Task: estimate the r²SCAN+rVV10 result for the thallium gold telluride TlAuTe₃ (space group C2/c).
Answer: density 8.08 g/cc, decomposition energy (negative if stable) 28 meV per atom and energy of cohesion 2.83 eV/atom

Task: estimate the r2SCAN meta-GGA result for Sc3MgAg4 (space group R-3m).
Answer: heat of formation -0.26 eV/atom

Task: estimate the the study of a defect (r²SCAN, against HSE06's band edges) result for an O-site vacancy in lanthanum indium oxide La₃InO₆ (space group Cmc2₁).
Answer: mid-gap defect formation energy in the most favourable chemical-potential limit 0.06 eV

Q: What does r²SCAN+rVV10 give for the V-Zn-Ga compound VZn₂Ga (space group P4/mmm) (spin-restricted)?
A: The computed band-gap energy is 0.00 eV.

Q: What does r²SCAN+rVV10 give for a (10-10)-oriented surface of thallium vanadium chloride TlVCl₃ (space group P6₃/mmc)?
A: The ionization potential (IP) is 4.64 eV.

Q: What does HSE06 hybrid DFT give for the silver sulfide Ag₂S₃ (space group Fdd2)?
A: The heat of formation is -0.03 eV/atom.

Q: What does r2SCAN meta-GGA give for the (11-20) surface of LiNbO3-type ZnTiO3 (space group R3c)?
A: The surface energy per unit area is 1.35 J m⁻².

Task: estimate the r²SCANh result for the scandium indium sulfide Sc₃InS₆ (space group R3).
Answer: heat of formation -1.84 eV/atom

Experiment gives PtAl2 (Fm-3m) a volume of 17.20 Å³/atom (diffraction).
Q: What does r²SCANh give for CaF2-type platinum dialuminide?
A: The mean atomic volume is 17.1 Å^3/atom.

Q: What does r2SCAN meta-GGA give for Ca4Ru6O19 (space group I23) (no spin)?
A: The heat of formation is -1.67 eV/atom.

Task: estimate the r2SCAN meta-GGA result for a neutral Ir vacancy in Ir2Si (space group Pnma).
Answer: vacancy formation energy of the least electronegative element 0.89 eV and M_tot(with vacancy) − M_tot(pristine) 0.00 μB

Q: What does HSE06, as a correction to r²SCAN+rVV10 give for a (010)-oriented surface of potassium lithium aluminum phosphide K₂LiAlP₂ (space group Ibam)?
A: The HSE06-calculated ionization energy (IE) is 2.04 eV and the HSE06 electron affinity of the most stable surface is -0.64 eV.